Computed values

## rock-salt ZrS [Fm-3m, #225]
GGA-PBE results
remark: without LO-TO splitting
top optical phonon: 238 cm⁻¹

## rhombohedral ordered Si0.5Ge0.5 [R-3m, #166]
Tersoff (force field) results
remark: without LO-TO splitting
top optical phonon: 502 cm⁻¹
measured: Si0.5Ge0.5 (diamond-type random alloy, Fd-3m): highest zone-centre phonon = 490 cm⁻¹ (film, 300 K, Raman scattering)

## hexagonal TaP [P-6m2, #187]
GGA-PBE results
remark: without LO-TO splitting
top optical phonon: 358 cm⁻¹
measured: TaP (I41md): highest zone-centre phonon = 411 cm⁻¹ (single crystal, Raman at room temperature)

## InSbSeTe2, atomically thin sheet, +1.5% biaxial strain in its plane
GGA-PBE results
remark: without LO-TO splitting
top optical phonon: 167 cm⁻¹